## Ca5 Mg1 S2 Te4 (C2/m, no. 12)
SG4 results
remark: doubtful: it includes the strain energy of another functional's geometry
energy of mixing from Ca5MgS6 and Ca5MgTe6 in the C2/m structure: 49.43 meV/atom

## Ga2 Mg1 (I4/mmm, no. 139)
PBEsol results
volume: 18.4 Å³ per atom
experiment: Ga2 Mg1 (P63/mmc): volume = 19.01 Å³/atom (diffraction)

## Fe1 N2 Sr1(010) surface (P21/c, no. 14), 15.3 Å thin film
LDA results
density of states within about 0.2 eV of the Fermi level: 0.503 states/eV per atom

## O3 Pd1 Ra1 (P63mc, no. 186), point defect Cu(Pd), sublattice concentration 1/6
HSE06 results
remark: doubtful: the cell's symmetry or starting geometry may have kept it from a lower structure
calculated widest gap near the Fermi level: 1.255 eV
calculated gap between filled and empty levels: 1.021 eV

## A15 Ta3Au, point defect Pt(Ta), sublattice concentration 1/24
PBEsol results
substitution energy: -0.85 eV

## Al3 Ga1 P2 Sb2(010) surface (Cm, no. 8), 10.3 Å thin film
AM05 results
electron affinity: 4.18 eV

## tetraberyllium boride (P4/nmm, no. 129), point defect Zn(Be) (11-fold site), dopant: Zn, 12.5%
r²SCAN+D4 results
density of states within about 0.4 eV of the Fermi level: 0.095 states/eV per atom

## Cl1 Cs1 F6(11-20) surface (R-3m, no. 166), 5.7 Å thin film
HSE06 results
calculated band gap: 4.53 eV

## Sc6 Se8 Y1 (I4/mmm, no. 139)
r2SCAN results
density of states within about 0.4 eV of the Fermi level: 0.525 states/eV per atom

## Ir4 Pd1 Sc5(110) surface (P4/mmm, no. 123), 8.9 Å thin film
LDA results
remark: doubtful
density of states within about 0.2 eV of the Fermi level: 0.623 states/eV per atom

## Pt1 Si3 Y2 (P6/mmm, no. 191), point defect Hf(Y) (next to 12 Si), sublattice concentration 1/8
HSE06 results
remark: doubtful
substitution energy: 1.44 eV

## Hf1 Nb2 S8 Ta1 (C2/m, no. 12)
HSE06+D3(BJ) results
density of states within about 0.4 eV of the Fermi level: 0.276 states/eV per atom

## Ge1 Si5 W3(110) surface (I4mm, no. 107), 6.8 Å thin film
PBEsol results
work function: 4.40 eV

## In3GaS4 (Pm), neutral In vacancy (site 1 of 3), 32-atom cell
r2SCAN results
net spin moment of the cell: 0.998 μB
largest spin moment on one atom: 0.390 μB

## zinc telluride (C222, no. 21)
PBEsol results
volume: 25.0 Å³ per atom
experiment: ZnTe (F-43m): volume = 28.22 Å³/atom (diffraction)

## Co2 Ir1 Ni1, (11-20) slab, with a thickness of about 8 Å
r2SCAN results
work function: 4.54 eV